Calculated properties

DFT-LDA gives HfPtSi (F-43m) a lowest ω<sub>opt</sub>(Γ) (< 0 if imaginary) of 187.7 cm-1. r2SCAN meta-GGA predicts that In<sub>3</sub>GaN<sub>3</sub>As (P3m1, #156) has a volume of 17 Å3/atom. DFT (PBEsol) predicts that IrNi7Si8 (Cm) (+3% biaxial strain in the (001) plane, other dimensions held) (remark: doubtful) has an energy relative to the unstrained structure of 28.11 meV/atom. rVV10 predicts that ScGe<sub>2</sub>SbTe<sub>5</sub> (P3m1, #156) (-2.4% (0001) biaxial strain, out-of-plane dimension fixed) has a mean distance to the closest neighbouring atom of 2.927 Å, a shortest Te–X distance (X in the first shell) of 2.894 Å and a longest Te bond length in the first coordination shell of 3.127 Å. HSEsol gives SnSSe (C2/m) a calculated direct gap E<sub>g</sub>,dir of 1.657 eV. DFT (PBEsol) predicts that cubic gallium nitride has a mean distance to the closest neighbouring atom of 1.947 Å, a lattice parameter a of 4.497 Å and a ⟨d⟩ from the Ga site to its 4 NNs of 1.947 Å. In the lab, it shows a = 4.52 Å (3C, 298 K). DFT (PBEsol) gives ordered Cd<sub>0.5</sub>Zn<sub>0.5</sub>S (R3m, #160) (-1% (10-10) biaxial strain) a lattice constant c of 19.36 Å, a D<sub>calc</sub> of 4.626 g cm⁻³, a mean distance to the closest neighbouring atom of 2.362 Å, a shortest S–X distance (X in the first shell) of 2.301 Å, a longest S bond length in the first coordination shell of 2.501 Å and a lattice strain Δd/d<sub>0</sub> of the (10-10) planes of 1.040 %. PBE+D3(BJ) predicts that CdI2-type tin diselenide (at a pressure of 4 GPa) has a volume of 23 Å3/atom. In experiments on SnSe2 (P-3m1) at ambient pressure, the volume is 25.64 Å³/atom (diffraction).